According to DFT-PBEsol, HfO2 (Pca21) (ε_[100] = +1%, uniaxial) has a hole effective mass (harmonic mean over directions) of 1.957 m_0, an elastic strain energy of 1.109 meV per atom and a uniaxial stress (tension positive) of 3.183 GPa. According to DFT-PBEsol, Ba2ZrTiO6 (Fm-3m) (remark: doubtful: it includes the strain energy of another functional's geometry) has a formation energy from the elements of -3.30 eV per atom. At the DFT (LDA) level, Pb3SO6 (Cmcm) shows a me* of 0.73 m_0. At the DFT-PBEsol level, Sc2O3 (R-3c) (remark: without LO-TO splitting) shows a top zone-centre optical mode of 638 cm-1. Experiment gives Sc2O3 (Ia-3) a highest zone-centre phonon of 669 cm⁻¹ (powder, Raman). According to GLLB-SC, SnC (P63mc) (+3% biaxial strain in the (0001) plane, other dimensions held) has a me* of 0.05 m_0. At the DFT-PBEsol level, Fe (Fm-3m) (remark: doubtful) shows an atomic volume of 9.8 Å³ per atom. As measured, Fe (Im-3m) has a volume of 11.64 Å³/atom (10 K, diffraction). At the DFT-PBE level, β-FeB (Pnma) shows an atomic volume of 8.0 Å³ per atom. Experimentally, it has a volume of 8.23 Å³/atom (300 K, diffraction). According to LAK, Pb2OS (P-4m2) has a hole effective mass (harmonic mean over directions) of 1.155 m_0. According to TPSS, BaPtSb (P-6m2) has an atomic volume of 29.7 Å³ per atom. According to DFT-PBEsol, GaAlO3 (R3c) (+0.5% biaxial strain in the (0001) plane) has a theoretical minimum direct band gap of 4.189 eV. When GaAlO3 (alloy, R-3c) is measured, the band gap is 6.45 eV (film, XPS energy-loss onset). According to DFT (LDA), Al3As2Sb (P3m1) (uniaxial ε_[1-100] = +1.5%, ε⊥ = 0) has a theoretical electronic band gap of 0.25 eV. According to DFT-PBE, TaVS5 (I4mm) has a formation energy from the elements of -0.42 eV per atom. According to PET-OMAD-S (machine-learned potential), MoRu (P-6m2) (-1.2% biaxial strain in the (0001) plane) has an elastic strain energy of 8.622 meV per atom and an average in-plane stress (σxx + σyy)/2 (tensile > 0) of -7.770 GPa. According to PET-MAD-S 1.6 (machine-learned potential), CuSi4 (Ccce) (remark: doubtful: it relaxed to a cell whose proportions differ from the given one's by over 8%) has a formation energy from the elements of 0.43 eV per atom. At the r2SCAN+D3(BJ) level, Mg2CdSn5O8 (Pm) (at 4 gigapascals) shows an atomic volume of 15.6 Å³ per atom. According to PBE+U, Ba3FeNb2O9 (C2/m) has a formation energy from the elements of -3.09 eV per atom. According to rSCAN, MgPbZn3S5 (R3m) (with the lattice vectors of MgCdZn3S5) has a hole effective mass (harmonic mean over directions) of 1.125 m_0. According to DFT-PBEsol, rhombohedral BiFeO3 (R3c) (+0.75% isotropic strain within the (0001) plane) has a magnetization M of 0.00 μB/atom. As measured, BiFeO3 (perovskite) has a saturation moment per atom of 0.01 μB (in a saturating field, 5 K, weak ferromagnetism of canted antiferromagnet, epitaxial film, SQUID magnetometry). According to r2SCAN+rVV10, NaAuSe (P4/nmm) has an atomic volume of 20.9 Å³ per atom. At the vdW-DF-cx level, ScBN2 (R-3m) (remark: doubtful: it includes the strain energy of another functional's geometry) shows a formation energy from the elements of -0.74 eV per atom. According to PBE+D3(BJ), Se (P3121) (remark: without LO-TO splitting) has a top zone-centre optical mode of 203 cm-1. As measured, Se (P3121) has a highest zone-centre phonon of 237 cm⁻¹ (trigonal, A1 Raman). At the DFT-PBE level, Sc3GaN4 (Pm) shows a lowest optical phonon frequency at Γ (imaginary shown as negative) of 95.51 cm-1. According to DFT-r2SCAN, Pb2AlTaO6 (P4/mmm) (remark: doubtful) has a me* of 0.44 m_0. At the PBE0 level, Sr2TiSnO6 (P4/mbm) shows a theoretical electronic band gap of 4.32 eV.